First-principles data

crystal & space group & case & functional & volume [Å³ per atom] & measured \\
\hline
Mg3Cu5S7Se & P3m1 & - & MACE-MPA-0 (machine-learned potential) & 20.4 & - \\
Ta$_{2}$NbN$_{3}$ & P-6 & - & LAK & 11.7 & - \\
Mg$_{3}$PSb & P3m1 & at 4 GPa & PET-MAD-S 1.6+D3(BJ) (machine-learned potential) & 20.7 & - \\
NiSi2 & I4/mmm & - & DFT (r2SCAN) & 12.5 & NiSi2 (Fm-3m): volume 13.17 Å³/atom (diffraction) \\
LiTi$_{2}$O$_{4}$ spinel & - & +1.5% biaxial strain in the (001) plane & RPBE & 11.3 & unstrained LiTi2O4 (Fd-3m): volume 10.55 Å³/atom (diffraction) \\
RhCuAl2 & P4/mmm & - & DFT (r2SCAN) & 13.1 & - \\
NaLiSbNbS6 & R3 & +1.5% uniaxial strain along [0001] & PET-OMAD-S (machine-learned potential) & 24.6 & - \\
Mg$_{3}$Pd$_{3}$As$_{4}$ & P-43m & - & DFT-PBEsol & 20.8 & - \\